crystal & space group & theory & volume per atom [A^3/atom] & measured \\
\hline
Ba1 Cu1 P1 & Pnma & r2SCAN & 29.7 & - \\
ThB2O5 & C2/c & r2SCAN0 & 12.6 & volume 12.59 Å³/atom (diffraction) \\
Ni3GeTe2 & P63/mmc & PBEsol & 17.7 & - \\
IrSi2 & Cmce & r2SCAN & 14.7 & - \\
copper(I) antimonide & P-3 & r2SCAN & 16.4 & - \\
scheelite-type NH$_4$IO$_4$ & - & HSE06+D3 & 11.1 & - \\
potassium trivanadate & Pc & r2SCAN+rVV10 & 16.2 & - \\
Bi1 K1 O2 & C2/c & HSEsol & 18.6 & volume 18.92 Å³/atom (diffraction) \\
molybdite (molybdic oxide) & - & r2SCAN+rVV10 & 11.9 & volume 12.68 Å³/atom (293 K, diffraction) \\
HgCd3Te4 & I-42m & r2SCAN+rVV10 & 34.7 & - \\
Ba1 Cu1 S2 Se1 Tb1 & Pnma & HSE06 & 24.1 & - \\
NiIn16Sn16O55 & P-43m & r2SCAN & 12.3 & - \\
Al1 Sc2 Se4 Si1 & P-3m1 & HSE06 & 27.4 & - \\
Ge5 Hf2 Zr3 & R-3m & r2SCAN & 20.2 & - \\
Cu2 Pt7 Zn11 & P4/mmm & r2SCAN & 13.9 & - \\
In2 Pd3 & P-3m1 & r2SCAN & 18.9 & - \\